| Formula | Space group | Case | measured | Functional | Remark | Result |
|---|---|---|---|---|---|---|
| AlBiS3 | R3c | - | - | PBEsol | - | static dielectric constant ε_0 30.6 |
| sodium nitrite | Imm2 | +1% uniaxial deformation along [010] | unstrained NaNO2 (Imm2): volume 13.92 Å³/atom (diffraction) | PBE | - | mean atomic volume 14.0 Å³/atom |
| 4H-zinc sulfide | - | - | ZnS (F-43m): highest zone-centre phonon 277.5 cm⁻¹ (16 K, Raman scattering) | PBE+D3(BJ) | without LO-TO splitting | highest optical phonon frequency at Γ 346 cm-1 |
| ordered Cd0.5Zn0.5O | P3m1 | -2.25% biaxial (0001) strain at constant perpendicular cell length | - | PBEsol | - | calculated E_gap 0.00 eV |
| ordered HgS0.5Te0.5 | P3m1 | +2% [0001] uniaxial strain, lateral dimensions fixed | - | PET-OMat-S (machine-learned potential) | - | lowest optical phonon frequency at Γ (imaginary shown as negative) 22.68 cm-1 |
| ordered CdS0.5Te0.5 | R3m | +3% uniaxial deformation along [1-100] | - | PBEsol | - | mean atomic volume 29.5 Å³/atom |
| VBiS4 | P2/m | -0.75% uniaxial deformation along [010] | - | PBE+D3(BJ) | - | calculated E_gap 0.00 eV |
| cadmium sulfate | I-4 | - | CdSO4 (Pmn21): volume 12.12 Å³/atom (diffraction) | MACE-MPA-0 (machine-learned potential) | - | mean atomic volume 19.0 Å³/atom |
| zinc-blende indium phosphide | F-43m | under biaxial strain of +2.4% in the (001) plane | unstrained InP (F-43m): hole mass 0.56 m_e (300 K) | PBE | - | hole eff. mass (directional harmonic avg.) 0.089 m₀ |
| ordered Si0.5Ge0.5 | P-3m1 | under biaxial strain of +2.4% in the (0001) plane | Si0.5Ge0.5 (alloy, amorphous): optical gap 1.43 eV (film, hydrogenated a-Si,Ge:H, about 50 at.% Ge, magnetron sputtered, Tauc plot) | HSE06 | - | calculated E_gap 0.57 eV |
| PtK2C2 | P-3m1 | +3% uniaxial deformation along [11-20] | - | PET-OMat-S (machine-learned potential) | - | mean atomic volume 25.0 Å³/atom |
| 3R-copper aluminum oxide | - | under biaxial strain of +2.4% in the (0001) plane | - | PBE | - | strain-induced change in total energy 10.96 meV atom⁻¹; ⟨σ_∥⟩ (tension positive) 7.106 GPa |
| LuAuSn | F-43m | +0.8% uniaxial strain along [001] | unstrained LuAuSn (F-43m): volume 23.58 Å³/atom (diffraction) | PBE | - | mean atomic volume 24.5 Å³/atom |
| SnCO4 | P21 | - | - | HSE06@PBE | - | calculated direct band gap 3.733 eV |
| ordered ZnS0.5Se0.25Te0.25 | P3m1 | P3m1 ordering, 10% unlike pairs | - | Stillinger-Weber (force field) | - | mean atomic volume 22.9 Å³/atom |
| ZrTaCSi | R3m | - | - | optB88-vdW | doubtful: it includes the strain energy of another functional's geometry | formation enthalpy -0.57 eV per atom |
| titanium disulfide | P-3m1 | - | - | LDA | without LO-TO splitting | highest optical phonon frequency at Γ 389 cm-1 |
| SnMgO2 | Imma | - | - | PBE+D3(BJ) | - | calculated direct band gap 1.805 eV |
| ordered Mg0.5Cd0.25Zn0.25O | Pm | - | - | AM05 | - | S-wave velocity of the polycrystalline material 2.730 km s⁻¹; elastic Debye temperature θ_D 389.8 K |
| Cd3Se3O10 | P2_1 | under biaxial strain of -3% in the (010) plane | - | PET-MAD-S 1.6 (machine-learned potential) | - | strain-induced change in total energy 7.812 meV atom⁻¹; ⟨σ_∥⟩ (tension positive) -3.046 GPa |
| NaLuAsCl | - | two-dimensional crystal | - | PBEsol | - | mean nearest-neighbor separation 2.767 Å; thickness excluding van der Waals radii 4.308 Å; unit cell dimension a 4.106 Å; mean bond length between the Na site and its 3 nearest neighbours 2.756 Å |
| ordered Ge0.3125Si0.6875 | Pm | under biaxial strain of +1% in the (001) plane | - | Tersoff (force field) | - | strain-induced change in total energy 2.620 meV atom⁻¹; ⟨σ_∥⟩ (tension positive) 1.995 GPa |
| NiPt2Co | P3m1 | - | - | EAM (force field) | - | G_H 61.42 GPa; aggregate Young's modulus Y (VRH) 168.4 GPa; single-crystal elastic constant C11 309.6 GPa; single-crystal elastic constant C12 196.8 GPa; single-crystal elastic constant C13 161.6 GPa; single-crystal elastic constant C33 298.9 GPa |
| AlGa5P6 | P3m1 | under biaxial strain of +1% in the (0001) plane | - | HSE06@PBE | - | calculated E_gap 1.96 eV |